Simulation summary

λ-Ta2O5 [Pbam] by r²SCAN → cell volume per atom 12.3 Å³ per atom; vs observed: Ta2O5 (Pmmm): volume = 12.73 Å³/atom (diffraction)
YPS4 [I41/acd] by r2SCAN+rVV10 → total magnetic moment per atom 0.00 μ_B/atom
cesium magnesium iodide [P6_3/mmc] by r2SCAN+rVV10 → bulk modulus B 15 GPa
IrScTe [F-43m], (1 1 0)-oriented surface by RPBE → carbon adsorption energy calculated with the RPBE functional 3.45 eV
MnGeSb2 [I-42d] by HSE06+D3 → calculated band-gap energy 1.10 eV
AlCuSi2N4 [Pc] by r²SCAN → ΔEf -1.07 eV per atom
Ti3Ac2O9 [I4/mcm] by HSE → calculated smallest direct band-gap energy Eg,dir 3.66 eV, calculated band gap with SOC 3.66 eV
MnP-type palladium monogermanide [Pnma] by r²SCAN → cell volume per atom 16.1 Å³ per atom; vs observed: volume = 15.75 Å³/atom (diffraction)
VAlO3 [R3c] by HSE → calculated smallest direct band-gap energy Eg,dir 2.95 eV, volumetric mass density 4.51 g/cm3, energy relative to competing phases 40 meV/atom
PtNdSb [P6_3mc] by r²SCAN → ΔEf -1.26 eV per atom
Ir3NbTi [I4mm] by r²SCAN → total magnetic moment per atom 0.00 μ_B/atom
Ge3I4Br2 [P-3m1] by r2SCAN+rVV10 → volumetric mass density 4.87 g/cm3, energy relative to competing phases 12 meV/atom, cohesion energy 2.71 eV per atom
TiGeF6 [P1], (010) surface by r²SCAN → surface energy γ 0.22 J/m²
YLaSe3 [Pnma] by HSE → calculated smallest direct band-gap energy Eg,dir 2.34 eV, calculated band gap with SOC 1.93 eV
In3CaSr2Na3O9 [C2], (1 0 -1)-oriented surface by r²SCAN → surface energy γ 0.69 J/m²
InAgSiS4 [I-4] by r²SCAN → cell volume per atom 24.2 Å³ per atom
Be3ZnTe4 [I-42m] by HSE06+D3 → cell volume per atom 22.7 Å³ per atom
AuWTa2 [P4/nmm] by r²SCAN → cell volume per atom 17.2 Å³ per atom
Ba4SbI5 [C2/m], (2 0 -1)-oriented surface by r²SCAN → surface energy γ 0.17 J/m²
La6N2H4As5 [C2/m], (0 0 1)-oriented surface by r2SCAN+D4 → surface energy γ 0.38 J/m²
SnRa3O [Pm-3m] by r2SCAN+rVV10 → ΔEf -1.48 eV per atom
SnZn19Te20 [I-4] by r2SCAN+rVV10 → ΔEf -0.48 eV per atom
NiSn2 [Fm-3m], (111) surface by the study of adsorption in HSE06+D4 (starting from r2SCAN's structures) → H adsorption energy (HSE06+D4) -0.06 eV, ΔE_ads(CO) at the HSE06-D4 level -0.95 eV, HSE06+D4 adsorption energy difference ΔE_H* − ΔE_CO* 0.89 eV
Al5GeP4 [R3m], (11-20)-oriented surface by GGA-PBEsol → workfunction 4.52 eV
Ca5P3 [P6_3/mcm] by r2SCAN+rVV10 → cell volume per atom 24.4 Å³ per atom
GeSeS [P21/c] by r2SCAN+D4 → volumetric mass density 3.89 g/cm3, energy relative to competing phases 6 meV/atom; vs observed: GeSeS (β): density = 3.6 g/cm³ (after shock compression)
Zr2MgLi2N4 [R-3m], (0001)-oriented surface by r²SCAN → surface energy γ 0.52 J/m²
AlNiCu2S4 [Pc] by HSE → calculated smallest direct band-gap energy Eg,dir 0.28 eV
Bi2Pd15Ca3 [P4/mmm] by r²SCAN → G 39 GPa, Young's modulus of elasticity 106 GPa
ZrHgO3 [R-3c] by r²SCAN → volumetric mass density 8.50 g/cm3, energy relative to competing phases 91 meV/atom, cohesion energy 5.25 eV per atom
AlInN2 [Cm] by r2SCAN+rVV10 → ΔEf -0.89 eV per atom
LaPt6 [R-3m] by r2SCAN+rVV10 → ΔEf -0.64 eV per atom